Computed values

monoclinic copper zinc germanide (Cu6Zn5Ge) [No. 10], (001) face, 19.1 Å thick film
functional: r2SCAN
calculated VBM–CBM gap: 0.00 eV

orthorhombic RuCu6Ni2 intermetallic [No. 71]
functional: PBEsol
calculated VBM–CBM gap: 0.00 eV

monoclinic calcium phosphide (CaP4) [No. 14], (010) face, 5.2 Å thick film
functional: HISS
calculated VBM–CBM gap: 1.25 eV

monoclinic Zn4Cd2Mg6Te3S9 [No. 6]
functional: TM
calculated VBM–CBM gap: 0.65 eV

rhombohedral lead tin telluride (PbSnTe2) [No. 160]
functional: HSE06
calculated VBM–CBM gap: 0.70 eV

monoclinic SnSi2Se6 [No. 15]
functional: mTASK
calculated VBM–CBM gap: 2.17 eV

rhombohedral titanium tin platinum sulfide (TiSnPtS6) [No. 146], nanosheet, 3L
functional: HSEsol
remark: doubtful: the cells may differ in a second way, such as a distortion that only some of them made, so their differences needn't come from the stated change
calculated VBM–CBM gap: 1.62 eV

orthorhombic potassium lithium aluminum phosphide (K2LiAlP2) [No. 72]
functional: HSEsol
calculated VBM–CBM gap: 2.63 eV

monoclinic Pd5Au intermetallic [No. 12], (010) face, 8.3 Å thick film
functional: HSE12s
calculated VBM–CBM gap: 0.00 eV

Zr2Ta2MoC5 [Imm2], (010) surface, 9.0 Å film
functional: r2SCAN
calculated VBM–CBM gap: 0.00 eV

CaNi4Sb2 [P42/mnm], (100) surface, 7.5 Å film
functional: HSE06
calculated VBM–CBM gap: 0.00 eV

(010) monoclinic GaIn4PAs4 surface [No. 8], 8.4 Å thick film
functional: HSE06
calculated VBM–CBM gap: 1.63 eV

orthorhombic Ag2Au6Sn intermetallic [No. 44]
functional: HSE06
calculated VBM–CBM gap: 0.00 eV

(110) ε-Ti2N surface, 13.9 Å thick film
functional: HSE06
calculated VBM–CBM gap: 0.00 eV

orthorhombic hafnium copper carbide (Hf3CuC) [No. 63], (110) face, 6.3 Å thick film
functional: HSE12
calculated VBM–CBM gap: 0.00 eV

CuSbSF2 [Cmcm]
functional: HSE06
calculated VBM–CBM gap: 3.09 eV

NbPd2 intermetallic, (010)-oriented film, roughly 10 Å in thickness, outermost Pd sites occupied by Pt
functional: HSE06
calculated VBM–CBM gap: 0.00 eV

(010) monoclinic Al5NAs4 surface [No. 8], 5.8 Å thick film
functional: vdW-DF3-opt2
calculated VBM–CBM gap: 0.54 eV

tetragonal Zr2TiGa2 intermetallic [No. 127], (100) face, 3.5 Å thick film
functional: PBEsol
calculated VBM–CBM gap: 0.00 eV

ErSeO3Cl [Pnma], (010) surface, 3.5 Å film
functional: HSE06
remark: doubtful
calculated VBM–CBM gap: 5.06 eV

hexagonal hafnium silicide (Hf2Si) [No. 189]
functional: HSEsol
calculated VBM–CBM gap: 0.00 eV

orthorhombic KAu3Sn3 intermetallic [No. 59], (100) face, 9.3 Å thick film
functional: r2SCAN
calculated VBM–CBM gap: 0.00 eV

LaPdCuGa [R3m]
functional: PBEsol+DMFT
calculated VBM–CBM gap: 0.00 eV

Nb3MoRu2 intermetallic, (010)-oriented film, approx. thickness: 13 Å, orientation: {110} (parent cubic basis), substitution: Ir for outermost Ru
functional: HSE06
calculated VBM–CBM gap: 0.00 eV

Sr2NiCu [P63/mmc], (10-10) surface, 7.2 Å film
functional: HSEsol
calculated VBM–CBM gap: 0.00 eV

SnGeS3 [P21/c]
functional: rev-vdW-DF2
calculated VBM–CBM gap: 1.27 eV
measured: band gap 2.23 eV

(11-20) trigonal AlInNSb surface [No. 156], 5.8 Å thick film
functional: HSE06
calculated VBM–CBM gap: 0.46 eV

monoclinic Y2IrNi intermetallic [No. 11], (010) face, 8.1 Å thick film
functional: r2SCAN
calculated VBM–CBM gap: 0.00 eV

orthorhombic Pd4NiCoFe4Mn2 [No. 25]
functional: r2SCAN
remark: doubtful: it relaxed to a cell whose proportions differ from the given one's by over 8%
calculated VBM–CBM gap: 0.00 eV

ruthenium boride (RuB2), (100)-oriented film, roughly 10 Å in thickness, outermost Ru sites occupied by Ir
functional: HSE06
calculated VBM–CBM gap: 0.00 eV

tetragonal CdAg2SiS4 [No. 121]
functional: HSE06
calculated VBM–CBM gap: 2.09 eV
measured: CdAg2SiS4 (Pmn21): band gap 2.56 eV (powder, diffuse reflectance)

Ti8Ta [I4/mmm], (110) surface, 12.2 Å film
functional: vdW-DF-C09
calculated VBM–CBM gap: 0.00 eV